formula, symmetry, system, theory, remark, result, experiment
monoclinic Au2ZnGeS3Te, Cm, -, hybrid DFT (HSE06), -, computed minimum direct band gap 0.848 eV, -
3R-molybdenum ditelluride, -, at a pressure of 1.5 GPa, r2SCAN+rVV10, -, change in cell volume -3.790 %, -
wurtzite-derived Mg2PN3, -, [001] axis strained uniaxially by +1%, SOGGA11-X, -, computed band gap 7.22 eV, "unstrained Mg2PN3 (Cmc21): optical gap = 5.0 eV (at an unstated temperature, by diffuse reflectance spectroscopy)"
tetragonal Nb3Ru4Ag, I4/mmm, -, DFT (PBEsol), -, E_f -0.13 eV per atom, -
orthorhombic Ti3WO8, Immm, -, DFT (r2SCAN), -, DOS within ~0.4 eV of E_F 0.389 states/eV per atom; spin polarization near E_F 57.03 %; highest spin magnetic moment among all atomic sites 0.589 Bohr magnetons, -
monoclinic Ba2SnPbO6, C2/m, -, DFT (r2SCAN), doubtful, average ε_∞ 5.631; n_∞ (orientational average) 2.373, -
cubic Sr2LaNbO6, Fm-3m, -, DFT (PBEsol), -, minimum optical phonon frequency ω_min at the Γ point (imaginary modes negative) -210.7 cm-1; average ε_∞ 4.673; n_∞ (orientational average) 2.162; n_e − n_o 0.000, -
tetragonal Pd8Ag, I4/mmm, -, hybrid DFT (HSE06), -, computed band gap 0.00 eV, -
cubic Ba3MgO4, Pm-3m, -, vdW-DF2, -, v_t (polycrystal) 2.917 km/s; elastic-constant Debye temperature T_D 350.1 K, -
trigonal RaMgPH, P3m1, in the RaMgAsH lattice, PET-MAD-S 1.6 (machine-learned potential), -, minimum optical phonon frequency ω_min at the Γ point (imaginary modes negative) 93.96 cm-1, -
monoclinic La2AgF8, C2/m, -, hybrid DFT (HSE06), -, computed band gap 0.00 eV, -
SrMgLa2, Pmm2, -, DFT (LDA), -, DOS within ~0.2 eV of E_F 1.118 states/eV per atom; mean Fermi velocity ⟨v_F⟩ 2.850 10⁵ m/s, -